Computed values

Calculations on CoCuC$_{2}$ [#38] with r2SCAN meta-GGA yield a magnetization M of 0.4 Bohr magnetons per atom. With DFT (PBE), we obtain for ScNiBi [#216] (fixed ScNiSb cell) a magnetization M of 0.0 Bohr magnetons per atom. Calculations on MoFeIr$_{2}$B$_{2}$ [#31] with DFT (PBEsol) yield a magnetization M of 0.3 Bohr magnetons per atom. With PBE+U, we obtain for BaLa2MnO5 [I4/mcm] a magnetization M of 0.0 Bohr magnetons per atom. With PBE+U, we obtain for AgV2F7 [C2/c] a magnetization M of 0.4 Bohr magnetons per atom. When unstrained Fe0.5Co0.5 (Pm-3m) is measured, the saturation moment per atom is 2.42 μB (magnetization). With DFT (PBEsol), we obtain for CoFe [P-3m1] (-1.5% biaxial strain in the (10-10) plane) (remark: doubtful) a magnetization M of 0.0 Bohr magnetons per atom. Calculations on Mo$_{2}$ZrVSe$_{8}$ [#164] with RPBE yield a magnetization M of 0.1 Bohr magnetons per atom. With DFT (PBE), we obtain for V3NiAl2C [Fd-3m] a magnetization M of 0.0 Bohr magnetons per atom. With WC, we obtain for La$_{2}$FeAlO$_{6}$ [#123] a magnetization M of 0.2 Bohr magnetons per atom. Calculations on Sc$_{2}$RuBiO$_{6}$ [#146] (+0.75% biaxial strain parallel to (0001)) with DFT (PBEsol) (remark: doubtful: the smearing may have much effect on the result) yield a magnetization M of 0.1 Bohr magnetons per atom. With r2SCAN meta-GGA, we obtain for Ba$_{2}$CrO$_{4}$ [#62] a magnetization M of 0.3 Bohr magnetons per atom. With DFT (PBEsol), we obtain for MnCd$_{2}$ZnO$_{4}$ [#156] (fixed MgCd$_{2}$ZnO$_{4}$ cell) a magnetization M of 0.6 Bohr magnetons per atom. Calculations on TlMnTaO$_{4}$ [#95] with PBE+U yield a magnetization M of 0.0 Bohr magnetons per atom. With PBE+U, we obtain for RbAg$_{2}$FeO$_{3}$ [#62] a magnetization M of 0.0 Bohr magnetons per atom. Calculations on Fe$_{2}$NCl [#156] (fixed Co$_{2}$NCl cell) with DFT (PBE) yield a magnetization M of 0.9 Bohr magnetons per atom. With r2SCAN meta-GGA, we obtain for Mn2Fe3Co3 [Pmm2] a magnetization M of 2.4 Bohr magnetons per atom.